Simulation summary

Calculations on Pt$_{2}$Zr$_{2}$Ca [I4/mmm] with DFT-PBEsol yield a lowest zone-center optical phonon frequency (negative if imaginary) of 103.1 1/cm.
Calculations on MoWSSe$_{3}$ [Pmn2$_{1}$] with TASK yield an average electron effective mass of 0.58 m0.
With MS-PBEl, we obtain for YLaSbSe [P2/m] an enthalpy of formation of -1.57 eV per atom.
Calculations on In4AlP4Sb [Imm2] (+1.5% uniaxial strain along [010], other dimensions held) with hybrid DFT (HSE06) yield a calculated E$_{g}$ (direct) of 0.929 eV, an E(ε) − E(0) of 2.182 meV/atom and a uniaxial stress σ (positive in tension) of 1.760 GPa.
With vdW-DF3-opt1, we obtain for Mo$_{5}$Ta$_{3}$ [Im-3m] (at the lattice parameters of V$_{3}$Mo$_{5}$) a DOS within ~0.2 eV of E$_{F}$ of 0.447 states/eV per atom.
With vdW-DF2, we obtain for SnAgSb [F-43m] (+0.75% strain applied along the [001] axis) (remark: without LO-TO splitting) an ω$_{max}$(Γ) of 83 1/cm.
With DFT (r2SCAN), we obtain for Al$_{2}$GaHf [P4/mmm] a volume of 16.6 A^3/atom.
With DFT (LDA), we obtain for Cu$_{2}$Y$_{2}$Te [P-6m2] a volume of 21.6 A^3/atom.
With SevenNet-0 (machine-learned potential), we obtain for Zn$_{3}$MoTi$_{2}$ [P4/mmm] a C$_{11}$ of 129.0 GPa, a C$_{12}$ of 159.5 GPa, a C$_{13}$ of 120.2 GPa, a C$_{33}$ of 192.6 GPa and a C$_{44}$ of 45.34 GPa.
With DFT (r2SCAN), we obtain for AuAgCuNa$_{3}$C$_{6}$ [Cm] an average electron effective mass of 0.32 m0.
Calculations on SnK$_{4}$GeSe$_{2}$Te$_{2}$ [Pm] with DFT-PBEsol yield an average electron effective mass of 0.34 m0.
With DFT (r2SCAN), we obtain for Ga$_{2}$Ca$_{2}$SrAs$_{4}$ [C2/m] a crystal density of 4.209 g/cm3, a nearest-neighbor distance averaged over all atoms of 2.617 Å, an a-axis length of 14.11 Å, a unit-cell parameter b of 4.168 Å, a cell length c of 10.71 Å and a β angle of the conventional unit cell of 130.5 degrees.
With r²SCAN+D3(BJ), we obtain for MoMgN$_{2}$ [P6$_{3}$/mmc] (biaxial ε$_{∥}$ = +3%, (10-10) plane) a total (electronic + ionic) dielectric constant of 16.2.
Calculations on AlIn$_{2}$P$_{2}$As [P3m1] ((0001) in-plane biaxial strain of +1%, no out-of-plane cell relaxation) with PET-OMat-S (machine-learned potential) yield an E(ε) − E(0) of 2.385 meV/atom and an average in-plane stress (σ$_{xx}$ + σ$_{yy}$)/2 (tensile > 0) of 1.455 GPa.
Experiment gives Zn2Ge3O8 (P4332) a volume of 10.65 Å³/atom (diffraction). Calculations on Zn$_{2}$Ge$_{3}$O$_{8}$ [C2/m] with DFT-PBEsol yield a volume of 10.4 A^3/atom.
Calculations on AgPt$_{2}$Sc [I4/mmm] (at the lattice parameters of ScPt$_{2}$Zn) with DFT (r2SCAN) yield a resistivity ρ at 300 K of 7.0 μΩ·cm.
Calculations on LaBr$_{2}$I [Cmcm] with DFT (r2SCAN) yield a calculated bandgap of 2.81 eV.
With DFT (r2SCAN), we obtain for LaPd4Zn [Cmmm] (-4.5% biaxial strain in the (100) plane) an a-axis length of 5.865 Å, a unit-cell parameter b of 8.353 Å, a cell length c of 4.265 Å, a crystal density of 10.01 g/cm3, a nearest-neighbor distance averaged over all atoms of 2.586 Å and a minimum distance from Zn to its nearest neighbors of 2.537 Å.
Calculations on ZnCdHg$_{2}$Te$_{4}$ [I-4] with PET-OMAD-S (machine-learned potential) yield an enthalpy of formation of -0.26 eV per atom.
Calculations on Al$_{2}$ScSi [I-4m2] with DFT-PBEsol yield a resistivity ρ at 300 K of 12.9 μΩ·cm.
With DFT-PBEsol, we obtain for MgCd3SeTe3 [R3m] (+3.6% shear strain between [11-20] and [0001]) an E(ε) − E(0) of 1.575 meV/atom and a stress in shear of 0.436 GPa.
With MACE-MPA-0 (machine-learned potential), we obtain for Zn$_{3}$Au$_{2}$Rh [P4/mmm] a lowest zone-center optical phonon frequency (negative if imaginary) of 49.10 1/cm.
With DFT-PBEsol, we obtain for Hf$_{3}$Ba$_{4}$O$_{10}$ [I4/mmm] (+2.25% shear deformation between [100] and [001]) a lowest zone-center optical phonon frequency (negative if imaginary) of 50.07 1/cm.
Calculations on ordered Ga$_{2}$Te$_{2.5}$S$_{0.5}$ [Cm] with hybrid DFT (HSE06) yield a calculated bandgap of 1.49 eV.